{"compound": "cubic WFe4Zn", "space_group": "F-43m", "system": "neutral Fe on the Zn site, 24 atoms per supercell", "method": "PBEsol+DMFT", "maximum dynamically screened moment of a d shell in the paramagnetic state [Bohr magnetons]": 2.224, "maximum short-time (τ = 0) d-shell moment [Bohr magnetons]": 2.592}
{"compound": "cubic Mg3CdS4", "space_group": "P-43m", "method": "SCAN", "calculated E_gap [eV]": 3.26}
{"compound": "cubic Mg2GeO4", "space_group": "Fd-3m", "system": "C dopant on an O site, on 1 of 32 sublattice sites", "method": "SOGGA", "cell spin magnetic moment [Bohr magnetons]": 1.999, "maximum local spin moment [Bohr magnetons]": 0.805}
{"compound": "trigonal Sc2Se3", "space_group": "P-31c", "system": "neutral Sc vacancy (site 2 of 3), 40-atom simulation cell, Se-rich chemical potentials", "method": "DFT (PBEsol)", "formation energy [eV]": 2.12}
{"compound": "tetragonal Pd4Bi3", "space_group": "I4/mmm", "method": "DFT (r2SCAN)", "lattice parameter a [Å]": 3.559, "cell length c [Å]": 22.24}
{"compound": "TaNb9", "space_group": "P4/mmm", "system": "(101) surface, 12.8 Å film", "method": "rMS-RPBEl", "remark": "doubtful: it includes the strain energy of another functional's geometry", "E_surf [J/m^2]": 2.46}
{"compound": "Ti4NbAl11", "space_group": "P4mm", "system": "neutral Ti vacancy (site 4 of 4), 64-atom cell", "method": "hybrid DFT (HSE06)", "D(E) averaged from about 0.4 eV below to about 0.4 eV above EF [states/eV per atom]": 0.297}
{"compound": "Cu3InSe4", "space_group": "I-42m", "system": "(100) surface, 11.2 Å film", "method": "hybrid DFT (HSE06)", "work function φ [eV]": 5.34}
{"compound": "monoclinic HfZrSe4", "space_group": "P2/m", "method": "rev-vdW-DF2", "Hill shear modulus [GPa]": 16.02, "Hill-averaged Young's modulus [GPa]": 41.30, "ΔE_mix vs. R-3m ZrSe2 and R-3m HfSe2 [meV/atom]": 0.589, "Hill-averaged Poisson ratio": 0.289}
{"compound": "hexagonal YNi2Ga", "space_group": "P63/mmc", "system": "(10-10) surface, 10.6 Å thin film", "method": "DFT (r2SCAN)", "remark": "doubtful", "D(E) averaged from about 0.2 eV below to about 0.2 eV above EF [states/eV per atom]": 0.723}
{"compound": "orthorhombic Ta4NbV3W4Mo4", "space_group": "Amm2", "method": "PET-MAD-S 1.6 (machine-learned potential)", "bulk modulus [GPa]": 182}
{"compound": "tetragonal Zn4S3Te", "space_group": "I-42m", "method": "SevenNet-l3i5 (machine-learned potential)", "elastic constant C44 [GPa]": 33.71, "maximum zone-centre vibrational frequency of the computational cell [cm^-1]": 280.2, "Hill-averaged Poisson ratio": 0.327, "longitudinal wave speed cL in a polycrystal [km/s]": 4.580, "polycrystalline shear wave velocity [km/s]": 2.321, "ΘD (elastic) [K]": 274.7}
{"compound": "MoCo3Al2", "space_group": "P4/mmm", "method": "BEEF-vdW", "D(E) averaged from about 0.4 eV below to about 0.4 eV above EF [states/eV per atom]": 0.571}
{"compound": "triclinic Sr2MgMoO6", "system": "As dopant on an O site (site 1 of 3), on 1 of 18 sublattice sites", "method": "hybrid DFT (HSE06)", "remark": "doubtful: a missing or small moment may come from starting with too little spin, or none", "calculated widest DOS gap near the Fermi level EF [eV]": 0.851, "calculated energy gap between occupied and unoccupied states [eV]": 0.000, "cell spin magnetic moment [Bohr magnetons]": 0.000, "maximum local spin moment [Bohr magnetons]": 0.003, "lab value": "undoped Sr2MgMoO6 (P-1): optical gap = 2.7 eV (at room temperature, from the onset of optical absorption)"}
{"compound": "monoclinic TiNbCN", "space_group": "C2/m", "system": "(100) surface, 8.7 Å thin film", "method": "hybrid DFT (HSE06)", "D(E) averaged from about 0.2 eV below to about 0.2 eV above EF [states/eV per atom]": 0.310}
{"compound": "triclinic Sb2SnTeSe4", "space_group": "P1", "method": "HSE06+D3", "mean atomic volume [Å3/atom]": 35.4}
{"compound": "trigonal K2PdNiH6", "space_group": "P-3m1", "system": "neutral native K interstitial, 30 atoms per supercell", "method": "DFT (PBEsol)", "D(E) averaged from about 0.4 eV below to about 0.4 eV above EF [states/eV per atom]": 0.126}
{"compound": "Y2ScNiCu2Al3", "space_group": "Amm2", "system": "neutral Cu vacancy, 36-atom cell, from the pure elements", "method": "DFT (PBEsol)", "formation energy [eV]": 1.03}
{"compound": "tetragonal TiPtAl5", "space_group": "P4/mmm", "method": "hybrid DFT (HSE06)", "D(E) averaged from about 0.4 eV below to about 0.4 eV above EF [states/eV per atom]": 0.358}
{"compound": "ScRhCuAl", "space_group": "F-43m", "system": "(110) surface, 6.5 Å film", "method": "DFT (PBEsol)", "work function φ [eV]": 4.06}
{"compound": "rhombohedral Fr3Ag3Sb2", "space_group": "R-3m", "method": "PET-MAD-S 1.6 (machine-learned potential)", "bulk modulus [GPa]": 16}
{"compound": "orthorhombic Sr2Ir4InGe3", "space_group": "C222", "system": "Si dopant on a Ge site (4-fold site), on 1 of 9 sublattice sites", "method": "DFT (r2SCAN)", "lattice parameter a [Å]": 6.059, "cell length b [Å]": 6.071, "cell length c [Å]": 10.56, "average of the 4 shortest interatomic distances from the doping site [Å]": 2.510, "ΔV_atom/V_atom [%]": -0.412}
{"compound": "cubic NbIrCo4", "space_group": "F-43m", "system": "neutral Ir on the Co site, 24 atoms per supercell", "method": "PBEsol+DMFT", "maximum dynamically screened moment of a d shell in the paramagnetic state [Bohr magnetons]": 0.649, "maximum short-time (τ = 0) d-shell moment [Bohr magnetons]": 1.735}
{"compound": "orthorhombic InGaSSe", "space_group": "Pmn21", "method": "DFT (PBEsol)", "reciprocal of the direction-averaged inverse hole effective mass [mₑ]": 0.397, "Hill shear modulus [GPa]": 23.83, "Hill-averaged Young's modulus [GPa]": 58.66, "Hill-averaged Poisson ratio": 0.231, "longitudinal wave speed cL in a polycrystal [km/s]": 3.538}